Computed values

crystal; symmetry; theory; average volume per atom [Å³ per atom]; measured
LiBe4AlN4; C2/m; r2SCAN; 7; -
TlCuWSe4; I-4; r2SCAN+rVV10; 26; -
YBiO2Cl2; P4/nmm; r2SCAN+D4; 18; -
SrAl2B2O7; Cmcm; r2SCAN; 11; SrAl2B2O7 (R32): volume = 13.84 Å³/atom (diffraction)
Ir6BeSn5B; P-62m; r2SCAN; 17; -
TlTeF5; P2_1/m; r2SCAN; 18; TlTeF5 (Pnma): volume = 17.93 Å³/atom (diffraction)
PdZrTe4; P2/m; r2SCAN+rVV10; 28; -
SrEuBr2F2; P4mm; r2SCAN+rVV10; 21; -
TlBiBrCl5; C2/m; vdW-DF3-opt2; 29; -
BaHf(BO3)2; R-3; r2SCAN+rVV10; 13; BaHf(BO3)2 (R3c): volume = 13.00 Å³/atom (295 K, diffraction)
Cu2SiSe3; Cc; r2SCAN; 21; -
K5Ir4Zn2As6; I4/mmm; r2SCAN+rVV10; 22; -
α-polonium; -; r2SCAN+rVV10; 36; volume = 37.43 Å³/atom (283 K, diffraction)
molybdenum; -; PBE; 16; volume = 15.59 Å³/atom (diffraction)
aluminum chloride oxide; Pmmn; optB86b-vdW; 15; volume = 16.71 Å³/atom (diffraction)
PrFe2P2; I4/mmm; r2SCAN; 16; -
MgCuGe; P4/nmm; r2SCAN; 16; -
Os2Ir2Pt; R-3m; PBEsol; 14; -
half-Heusler yttrium palladium bismuthide; -; r2SCAN; 25; -
La3Rh4Ge4; Immm; r2SCAN; 21; -
Li2PbZn3Cl12; P-31m; r2SCAN; 23; -
niobium(II) sulfide; P4/nmm; r2SCAN; 16; NbS (P-6m2): volume = 15.55 Å³/atom (diffraction)
Na3Sm2Er3Cl18; Pm; r2SCAN+rVV10; 23; -
spinel magnesium indate; -; r2SCAN; 13; -
half-Heusler ZrIrSb; -; r2SCAN+rVV10; 21; -
ReOs; Pmma; r2SCAN; 14; -
RbBaNbS4; Pnma; r2SCAN; 30; -
ScVGe; I4/mmm; r2SCAN; 17; -
half-Heusler FeTiTe; -; r2SCAN; 17; -
Co4Zn3Ge3; I4/mmm; r2SCAN; 13; -
Tc2H; P-3m1; r2SCAN+rVV10; 10; -
Cd3PCl3; Pm-3m; r2SCAN+rVV10; 23; Cd3PCl3 (P-3m1): volume = 25.71 Å³/atom (diffraction)